Calculated properties

## Th2S3-type Ti2O3, (0 0 1) facet, 12.3 Å thick
DFT (PBEsol) results
calculated energy gap: 0.00 eV
experimental value: bulk Ti2O3 (corundum): band gap = 0.1 eV (approximate, low-temperature semiconducting phase)

## fluorite-type CoSi2, (1 1 1) facet, 15.3 Å thick
DFT (PBEsol) results
surface formation energy: 1.72 J/m^2

## RuCo3Ni2 [P3m1], (11-20) surface, 5.1 Å film
DFT (PBEsol) results
density of electronic states g(E) within roughly 0.2 eV on either side of the Fermi level: 1.461 states/eV per atom
near-EF spin polarization: -56.90 %
largest local magnetic moment (spin contribution): 1.917 Bohr magnetons

## IrO2, (100) surface slab, thickness: approx. 11 Å
DFT (PBEsol) results
density of electronic states g(E) within roughly 0.2 eV on either side of the Fermi level: 0.811 states/eV per atom

## In2ScAlN4 [Pm, monoclinic], O incorporated on the N sublattice (next to 3 In and 1 Sc), 25% O doping
DFT (PBEsol) results
unit cell dimension a: 5.944 Å
unit cell dimension b: 3.377 Å
lattice constant c: 5.896 Å
doped-site bond distance d_avg, averaged over the 4 nearest neighbours: 2.147 Å
ΔV_atom/V_atom: 1.722 %

## BaCaGa4P4 [P-3m1, trigonal], (11-20) facet, 7.9 Å thick
MACE-MPA-0 (machine-learned potential) results
surface formation energy: 0.65 J/m^2

## In2AlSb2As [P3m1, trigonal], (11-20) facet, 8.9 Å thick
DFT (PBEsol) results
E_vac − E_VBM: 4.79 eV

## Fe4Co [I4/m, tetragonal], neutral Co-site vacancy, supercell size: 25 atoms
DFT (PBE) results
average outward relaxation of the first-neighbor shell around the defect: -0.083 Å
largest displacement of a host atom: 0.084 Å

## FeAl [Pm-3m, cubic], (1 1 0) facet, 6.2 Å thick
r2SCAN meta-GGA results
net magnetization: 1.12 μB/atom

## Nb [Im-3m], (110) surface, 9.3 Å film
DFT (PBEsol) results
WF: 4.59 eV
experimental value: work function = 4.96 eV (single crystal, (110) face, Kelvin probe force spectroscopy)

## Ti2ZnSn [Pmmm, orthorhombic], (1 1 0) facet, 11.8 Å thick
DFT (PBE) results
density of electronic states g(E) within roughly 0.2 eV on either side of the Fermi level: 1.063 states/eV per atom

## cubic BP
r2SCAN meta-GGA results
mean atomic volume: 11.6 Å^3/atom
experimental value: volume = 11.77 Å³/atom (diffraction)